Simulation summary

1. ThPdSn in F-43m, Zr substituting for Th, 1 in 8: r2SCAN+rVV10 (remark: doubtful: it includes the strain energy of another functional's geometry) substitution energy 0.61 eV
2. Mg3Zn2O5 in Immm, (010) surface, 8.6 Å film: GGA-PBE calculated smallest direct gap 2.373 eV
3. HfZrSe3Te in P3m1: r2SCAN+D3(BJ) lattice constant a 3.814 Å, lattice constant c 12.68 Å
4. Cs2FI in P4/mbm, Se substituting for I, 1 in 8: r2SCAN meta-GGA net spin moment of the cell 0.999 μB, largest spin moment on one atom 0.491 μB
5. TiTaNb2N4 in #156, neutral missing tantalum atom, 32-atom cell: GGA-PBEsol density of states within about 0.4 eV of the Fermi level 0.373 states/eV per atom
6. La7Ni3 in P63mc: GGA-PBE density of states within about 0.4 eV of the Fermi level 1.181 states/eV per atom
7. Sn3SeS5 in #146, isolated sheet, 2 layers: PBE+D3(BJ) (remark: doubtful) electron affinity 5.33 eV
8. pretulite (ScPO4), arsenic at the phosphorus position, 1 in 6: HSEsol calculated widest gap near the Fermi level 5.997 eV, calculated gap between filled and empty levels 5.997 eV; vs measured: undoped ScPO4 (I41/amd): optical gap = 7.5 eV (powder, exciton peak in VUV luminescence excitation spectrum)
9. Ti2NbCN2 in #156: GGA-PBE density of states within about 0.4 eV of the Fermi level 0.403 states/eV per atom
10. WSiC2 in #156: GGA-PBEsol density of states within about 0.4 eV of the Fermi level 0.329 states/eV per atom
11. Cd3ZnSe4 in #156, arsenic at the selenium position (site 1 of 4), 25% As: r2SCAN meta-GGA (remark: doubtful) net spin moment of the cell 0.180 μB, largest spin moment on one atom 0.079 μB
12. K4Na4O2ICl3 in #38: PBE0 calculated band gap 3.31 eV
13. Si2CGe in #160, boron at the carbon position, 1 in 7: GGA-PBE density of states within about 0.4 eV of the Fermi level 0.173 states/eV per atom
14. MnGaGe in #129: GGA-PBE density of states within about 0.2 eV of the Fermi level 0.587 states/eV per atom, largest spin moment on one atom 1.914 μB; vs measured: ordered moment = 1.66 μB (Cu2Sb type, for Mn, M(I) site)
15. Fe3Ge in Pm-3m, (111) surface, 4.2 Å film: DFT-LDA (remark: doubtful: it includes the strain energy of another functional's geometry) surface energy 2.08 J/m2
16. Sb2AsPO8, isolated sheet: DFT-LDA (remark: doubtful) electron affinity 3.18 eV